Computed values

Calculations on CrHf2N5Nb2 (#139) (+1.2% biaxial strain in the (001) plane) with r2SCAN yield a magnetic moment of 0.2 μ_B/atom.
Calculations on Al3As3B2P2 (#160) with MACE-MPA-0 (machine-learned potential) yield a formation energy from the elements of -0.2 eV per atom.
Calculations on Co3Ni2Ru (#47) with WC yield an electronic density of states near the Fermi level (within about 0.2 eV) of 1.311 states/eV per atom, an electron spin polarization in an energy window around E_F of -29.65 % and a largest local spin magnetic moment μ_spin of 1.677 Bohr magnetons.
With r2SCAN, we obtain for Fe2PdPt (#123) (spins ferromagnetic) an electronic density of states near the Fermi level (within about 0.4 eV) of 0.607 states/eV per atom, an electron spin polarization in an energy window around E_F of -60.20 % and a largest local spin magnetic moment μ_spin of 3.404 Bohr magnetons.
Calculations on ordered Si0.5Ge0.5 (#160) (+1% biaxial strain in the (0001) plane, other dimensions held) with r2SCAN (remark: without LO-TO splitting) yield a highest Γ-point phonon frequency of 456 cm⁻¹. In the lab, Si0.5Ge0.5 (diamond-type random alloy, Fd-3m) shows a highest zone-centre phonon of 490 cm⁻¹ (film, 300 K, Raman scattering).
With PBE, we obtain for a two-dimensional crystal of HfOSe (+1% biaxial strain in its plane) (remark: doubtful) an EA of 2.4 eV.
With PBEsol, we obtain for AsB2Sb (#115) (on the lattice of B2SbP) a K_0 of 167 GPa.
Calculations on C3HfTi2 (#12) (-2% uniaxial strain along [100]) with PET-MAD-S 1.6 (machine-learned potential) yield a total energy per atom referenced to zero strain of 5.444 meV/atom and a uniaxial stress σ (positive in tension) of -7.912 GPa.
Calculations on ClHLi2O (#62) with r2SCAN yield a calculated band-gap energy of 5.8 eV.
With PBEsol, we obtain for K2NiF4-type Ca2SiO4 (I4/mmm) (+2% biaxial strain in the (110) plane, other dimensions held) (remark: doubtful) an orientationally averaged effective hole mass (harmonic average) of 1.079 m₀.
Calculations on B32 InNa with PET-OMat-S (machine-learned potential) yield a cell volume per atom of 26 Å3/atom. Measurements on it find a volume of 24.63 Å³/atom (diffraction).
Calculations on ordered TaW0.5Mo0.5C2 (#38) (+1.5% biaxial strain in the (010) plane) with PBEsol yield a calculated band-gap energy of 0.0 eV.
With PET-MAD-S 1.6 (machine-learned potential), we obtain for Cd3F2Br4 (I4/mmm) an arithmetic mean of the Voigt and Reuss shear moduli of 8.45 GPa, a VRH-averaged elastic modulus E of 23.22 GPa, an elastic constant C11 of 44.67 GPa, an elastic constant C12 of 22.64 GPa, an elastic constant C13 of 11.78 GPa and an elastic constant C33 of 105.2 GPa.
Calculations on zinc-blende Sn0.5Si0.5 (-4.5% biaxial strain in the (111) plane) with PBE+D3 yield a cell volume per atom of 26 Å3/atom.
With SevenNet-l3i5 (machine-learned potential), we obtain for B2Rh6Sn5 (#189) (-0.8% uniaxial strain along [11-20]) a cell volume per atom of 17 Å3/atom. As measured, unstrained B2Rh6Sn5 (P-62m) has a volume of 15.92 Å³/atom (diffraction).
With PBE0, we obtain for La3GdO6 (P3m1) a largest local spin magnetic moment μ_spin of 6.846 Bohr magnetons.